Calculated properties

[HSE06] SrCaSn4O10 (P1): calculated energy gap = 3.4 eV
[LDA] C18H12IN3O3 (#2) (remark: doubtful: it includes the strain energy of another functional's geometry): E_form = -0.2 eV per atom
[MACE-MPA-0 (machine-learned potential)] Co3CuAl6 (#156): E_form = -0.4 eV per atom
[r2SCAN] Ti3Co3GeSi2 (P-6), -1.5% uniaxial strain along [0001]: average transverse strain = 0.507 %
[HSE06] MoB (#141), -1.5% axial strain in the [001] direction: V/N = 10 Å³/atom; vs expt.: unstrained MoB (I41/amd): volume = 10.23 Å³/atom (diffraction)
[r2SCAN+D3(BJ)] SnP2O6F2 (#147): E_form = -2.5 eV per atom
[PBEsol] Pb5Ge3O8 (I4mm): strong-absorption onset (α = 10 μm⁻¹) = 2.185 eV, optical reflectivity at a wavelength of 589 nm = 29.85 %, refractive index at 589 nm = 3.354, 589 nm extinction coefficient = 0.409, refractive index at 193 nm = 1.809, 193 nm extinction coefficient = 1.625
[MACE-MPA-0 (machine-learned potential)] HfVMo2N2 (Amm2): E_form = -0.7 eV per atom
[rVV10] Bi4SeS2 (#166): E_form = -0.3 eV per atom
[rev-vdW-DF2] CoNi2Pd3 (#155): net magnetization = 0.7 Bohr magnetons per atom
[r2SCAN] PdPtGe (#186), +2.4% isotropic strain within the (0001) plane: density of states within about 0.2 eV of the Fermi energy = 0.355 states/eV per atom, ΔE vs. the undeformed cell = 12.39 meV atom⁻¹, half-trace of the in-plane stress tensor (compression negative) = 4.987 GPa
[HSE06] Al2Ge2O7 (P43212): calculated E_g (direct) = 5.162 eV
[WC] Mo2CrMn (#225): density of states within about 0.2 eV of the Fermi energy = 1.028 states/eV per atom, mean Fermi speed = 3.162 10⁵ m/s
[r2SCAN] Cs4Ca4AsPSb2 (#42): length of lattice vector a = 10.58 Å, b lattice parameter = 10.58 Å, cell length c = 17.14 Å, D_calc = 3.607 g/cm^3, average nearest-neighbor distance ⟨d_NN⟩ = 3.285 Å
[rev-vdW-DF2] Cr3Au (Cmmm) (remark: not the ground state; doubtful): calculated energy gap = 0.0 eV
[r2SCAN] Ir2Si (#189): E_form = -0.3 eV per atom
[MS1] Y3TiO6 (#146) (remark: doubtful: it includes the strain energy of another functional's geometry): E_form = -3.5 eV per atom
[LDA] Ge2SnS3 (#164): bulk modulus B_0 = 71 GPa
[r2SCAN] MnAl (#123): net magnetization = 1.3 Bohr magnetons per atom
[PBEsol] BaHfAsPO8 (Cm), +0.8% biaxial strain in the (100) plane (remark: doubtful): electron band mass = 1.55 m₀
[LDA] VRe (R-3m): density of states within about 0.2 eV of the Fermi energy = 0.903 states/eV per atom, mean Fermi speed = 5.105 10⁵ m/s
[r2SCAN] Cu5Ag4 (#87): calculated energy gap = 0.0 eV
[PET-OMAD-S+D3(BJ) (machine-learned potential)] YOBr (#166): polycrystalline shear modulus in the Voigt-Reuss-Hill approximation = 23.55 GPa, E_VRH = 61.05 GPa, C11 = 126.0 GPa, C12 = 52.25 GPa, C13 = 19.67 GPa, C33 = 59.36 GPa
[HSE06] Ca2Ta3O8 (C2/m) (remark: doubtful: it includes the strain energy of another functional's geometry): E_form = -2.9 eV per atom